Simulation summary

Calculations on trigonal In₂AlAs₂Sb (#156) with PET-MAD-S 1.6+D3(BJ) (machine-learned potential) yield a bulk modulus B_0 of 57 GPa.
With r²SCAN, we obtain for cubic CsRb₃(110) surface (#225) (film thickness 12.0 Å) a computed band gap of 0.00 eV.
Calculations on a Sb dopant on a Se site in 2H β-gallium(II) selenide (1-in-16 replacement) with LDA (remark: doubtful) yield a net spin magnetic moment per cell of 0.020 μB and a largest on-site spin moment of 0.003 μB.
With HSE03, we obtain for a neutral Bi-on-Sc antisite in a sheet of ScGeBiTe4 (28-atom cell) (remark: doubtful) an E_vac − E_CBM of 4.64 eV.
With MACE-MPA-0 (machine-learned potential), we obtain for tetragonal Ni₁₂Ge₂AlSi (#139) a bulk modulus B_0 of 183 GPa.
With LAK, we obtain for a (100)-oriented surface of monoclinic magnesium metasilicate (MgSiO₃) (#12) (film thickness 18.8 Å) an E_vac − E_CBM of 2.87 eV.
With PBEsol, we obtain for orthorhombic Al₂Cu(110) surface (#47) (film thickness 6.5 Å) a work function φ of 4.34 eV.
With r²SCAN, we obtain for a C dopant on a N site (next to 4 Hf and 2 Zr) in tetragonal HfZr₂N₃ (#139) (x_C = 16.7%) a lattice parameter a of 3.240 Å, a c of 13.76 Å, a ⟨d_NN⟩ (dopant site, 6-fold coordination) of 2.291 Å and a relative change in mean atomic volume of 1.200 %.
Calculations on hexagonal HfNbC₂(11-20) surface (#187) (film thickness 8.0 Å) with r²SCAN yield a work function φ of 3.72 eV.
With LDA, we obtain for rhombohedral SnCdTe₂(11-20) surface (#166) (film thickness 8.7 Å) a work function φ of 4.59 eV.
With MACE-MPA-0 (machine-learned potential), we obtain for a neutral missing Ge atom in orthorhombic Ti₂SiGe (#47) (vs. pure elements, 32 atoms/cell) an E_f of 1.80 eV.
Calculations on hexagonal Au₂AgSn(11-20) surface (#187) (film thickness 8.3 Å) with PET-OMAD-S (machine-learned potential) yield an E_surf of 0.56 J/m2.
Calculations on zinc blende gallium antimonide(110) surface (#216) (film thickness 13.0 Å) with LDA (remark: doubtful: it includes the strain energy of another functional's geometry) yield an E_surf of 0.65 J/m2.
With PBEsol, we obtain for a Si dopant on an Al site (site 4 of 4) in orthorhombic TiTaAl₄ (#38) (1-in-24 replacement) a density of electronic states g(E) within roughly 0.4 eV on either side of the Fermi level of 0.451 states/eV per atom.
Calculations on monoclinic Ta₃Nb₃PN₅ (#5) with PBEsol yield a density of 11.10 g/cm³, an average nearest-neighbour interatomic distance of 2.204 Å, a lattice parameter a of 4.190 Å, a cell length b of 10.47 Å, a c of 6.588 Å and a conventional unit cell angle β of 107.2 deg.
With PBE+D3(BJ), we obtain for an isolated sheet of rhombohedral GaSbTe₃ (#160) (thickness of 3 layers) (remark: doubtful) a work function φ of 4.54 eV.
With r²SCAN, we obtain for FeB-type hafnium monosilicide(100) surface (#62) (film thickness 13.7 Å) a work function φ of 2.68 eV.
With LDA, we obtain for orthorhombic ScCoSi(010) surface (#62) (film thickness 5.9 Å) a work function φ of 4.40 eV.
With PBEsol, we obtain for the (101) surface of rutile GeO2 (P42/mnm) (7.3 Å film) an E_surf of 1.62 J/m2.
With BLYP, we obtain for β-lutetium pyrosilicate(110) surface (film thickness 10.7 Å) a computed direct band gap of 4.116 eV. In the lab, bulk Lu2Si2O7 (C2/m) shows an optical gap of 7.15 eV (10 K, exciton peak in synchrotron VUV luminescence excitation).
Calculations on B4Al4P6SbAs (Imm2) with SCAN (remark: doubtful: it includes the strain energy of another functional's geometry) yield an energy of mixing ΔE_mix (reference states: B₂Al₂P₃As and B₂Al₂P₃Sb, both in space group Amm2) of 3.784 meV atom⁻¹.
With PBEsol, we obtain for tetragonal diiron arsenide (Fe₂As) (#129) a lattice parameter a of 3.573 Å, a c of 5.760 Å, a density of 8.430 g/cm³, an average nearest-neighbour interatomic distance of 2.359 Å and a smallest interatomic separation of 2.357 Å. In experiments on it, a = 3.63, c = 5.98 Å (C38).
With r²SCAN, we obtain for tetragonal YInN₂ (#123) a density of 6.979 g/cm³, an average nearest-neighbour interatomic distance of 2.396 Å, an average nearest-neighbor distance around Y (CN = 6) of 2.398 Å and an average nearest-neighbor distance around In (CN = 6) of 2.398 Å.
Calculations on an isolated sheet of tetragonal gold monobromide (AuBr) (#138) (thickness of 3 layers) with vdW-DF-cx yield an electron band mass of 0.64 m₀.
Calculations on half-Heusler titanium cobalt antimonide(110) surface (#216) (film thickness 12.5 Å) with PBE yield an E_vac − E_CBM of 4.06 eV.
Calculations on tetragonal HgZnTe₂ (#115) with PBEsol yield a lattice parameter a of 4.439 Å and a c of 6.314 Å.
Calculations on a Bi dopant on a Sb site in iron triantimonide skutterudite (1-in-24 replacement) with PBEsol yield an energy of substitution of 0.39 eV.
Calculations on the (110) surface of NaIn (Pm-3m) (10.7 Å film) with PBE yield a work function φ of 2.78 eV.
With SevenNet-l3i5 (machine-learned potential), we obtain for galena (lead(II) sulfide) a volume per atom of 27.1 A^3/atom. As measured, it has a volume of 25.98 Å³/atom (200 K, diffraction).
With PBEsol, we obtain for Ta2O5 (C2/m) an E_form of -2.95 eV atom⁻¹. Experiment gives Ta2O5 (phase not stated) a formation enthalpy of -2050 kJ/mol (293 K).
With HSE06, we obtain for the (010) surface of TiRuO4 (Cmmm) (13.3 Å film) a computed band gap of 0.00 eV.
Calculations on a sheet of alpha-TiCl3 (R-3) (1 layer) with r2SCAN+D3(BJ) (remark: doubtful: the reference from which the result counts may be unsound) yield a cleaving energy of 0.14 J/m2.